Computed values

CoTi [Pm-3m] by WC (remark: not the ground state) -> N(E) within ~0.2 eV of EF 1.060 states/eV per atom, DOS spin polarization near EF 16.27 %, max. atomic spin moment ms 0.726 μ_B
TaNbN2 [Pmm2] by DFT (PBEsol) -> N(E) within ~0.2 eV of EF 0.084 states/eV per atom
mercury(I) oxide (Hg2O) [Pn-3m], at 0.5 GPa by DFT-LDA (remark: doubtful) -> N(E) within ~0.2 eV of EF 0.227 states/eV per atom
molybdenum monocarbide (MoC) [Cmcm], with the lattice vectors of MoB by r2SCAN meta-GGA -> N(E) within ~0.2 eV of EF 0.444 states/eV per atom, Fermi-surface average of vF 5.676 10⁵ m/s
Pb5C3Ge2 [P3m1], at 0.5 GPa by r2SCAN meta-GGA -> N(E) within ~0.2 eV of EF 0.204 states/eV per atom
YZn [Pm-3m], with the lattice vectors of LaZn by DFT-LDA -> N(E) within ~0.2 eV of EF 1.175 states/eV per atom, polycrystalline shear modulus in the Voigt-Reuss-Hill approximation 26.83 GPa, aggregate Young's modulus Y (VRH) 65.63 GPa, C11 68.07 GPa, C12 25.18 GPa, C44 31.17 GPa; vs lab value: unstrained YZn (Pm-3m): C11 99.7 GPa (single crystal, single-crystal measurement), C12 46.5 GPa (single crystal, single-crystal measurement), C44 47.3 GPa (single crystal, single-crystal measurement)
Ni2GeSi [Pmc2_1], under uniaxial strain of +1.5% in the [100] direction by DFT (PBEsol) -> N(E) within ~0.2 eV of EF 0.265 states/eV per atom, strain energy 0.816 meV atom⁻¹, uniaxial stress (tension positive) 1.313 GPa
Nb2S3Se [P3m1] by r2SCAN+rVV10 -> N(E) within ~0.2 eV of EF 0.851 states/eV per atom
Au6InSn [Pmm2], with the lattice vectors of Cu6InSn by revPBE (remark: doubtful) -> N(E) within ~0.2 eV of EF 0.309 states/eV per atom
TiWCu2 [Pmm2] by AM05+SOC -> N(E) within ~0.2 eV of EF 0.800 states/eV per atom, Fermi-surface average of vF 3.624 10⁵ m/s
TiSeTe, sheet, +2% uniaxial strain along a shortest lattice vector, other dimensions held by DFT (PBE) -> N(E) within ~0.2 eV of EF 0.400 states/eV per atom, strain energy 1.939 meV atom⁻¹, uniaxial membrane stress (negative in compression) 0.972 N/m
Hf3NbN4 [R-3m] by DFT (PBE) -> N(E) within ~0.2 eV of EF 0.341 states/eV per atom
MnPt2Al [Fm-3m] by r2SCAN meta-GGA -> N(E) within ~0.2 eV of EF 0.415 states/eV per atom, Fermi-surface average of vF 7.979 10⁵ m/s, DOS spin polarization near EF -16.37 %, max. atomic spin moment ms 4.016 μ_B
TiNbC2 [P4/mmm] by DFT (PBE) -> N(E) within ~0.2 eV of EF 0.324 states/eV per atom, Fermi-surface average of vF 6.183 10⁵ m/s, polycrystalline shear modulus in the Voigt-Reuss-Hill approximation 209.7 GPa, aggregate Young's modulus Y (VRH) 503.5 GPa, C11 546.6 GPa, C12 179.2 GPa
Ru3Co2Al5 [P2/m], under uniaxial strain of +1.5% in the [100] direction by DFT (PBEsol) -> N(E) within ~0.2 eV of EF 0.635 states/eV per atom
Co4GeSi [P-6m2], with the lattice vectors of Pd4GeSi by DFT-LDA -> N(E) within ~0.2 eV of EF 1.813 states/eV per atom, DOS spin polarization near EF -54.96 %, max. atomic spin moment ms 1.373 μ_B
V2CSi [Pmmn], at 3 GPa by DFT (PBEsol) (remark: doubtful: it relaxed to a cell whose proportions differ from the given one's by over 8%) -> N(E) within ~0.2 eV of EF 0.758 states/eV per atom
WTaSiN [Pmm2] by DFT-LDA -> N(E) within ~0.2 eV of EF 0.361 states/eV per atom, Fermi-surface average of vF 4.657 10⁵ m/s
chromium niobate (CrNbO4) [I-4m2], +1% biaxial (110) strain at constant perpendicular cell length by DFT (PBEsol) -> N(E) within ~0.2 eV of EF 0.144 states/eV per atom, DOS spin polarization near EF 72.10 %, strain energy 2.432 meV atom⁻¹, direction-averaged in-plane stress σip (positive for tension) 3.592 GPa
WNbS3Se [P3m1] by GFN1-xTB (tight binding) -> N(E) within ~0.2 eV of EF 0.744 states/eV per atom, polycrystalline shear modulus in the Voigt-Reuss-Hill approximation 19.52 GPa, aggregate Young's modulus Y (VRH) 52.25 GPa, C11 134.7 GPa, C12 40.66 GPa, C13 14.80 GPa
Ti3SSe5 [P3m1] by rVV10 -> N(E) within ~0.2 eV of EF 0.295 states/eV per atom
PtInAl2 [P-3m1] by SCAN -> N(E) within ~0.2 eV of EF 0.303 states/eV per atom, Fermi-surface average of vF 9.663 10⁵ m/s
TaNbSe3 [P21/m], +3% uniaxial strain along [010], other dimensions held by DFT (PBE) -> N(E) within ~0.2 eV of EF 0.448 states/eV per atom, strain energy 6.525 meV atom⁻¹, uniaxial stress (tension positive) 3.946 GPa
simple cubic bismuth [Pm-3m], at 3 GPa by PBE+SOC -> N(E) within ~0.2 eV of EF 0.574 states/eV per atom, Fermi-surface average of vF 12.38 10⁵ m/s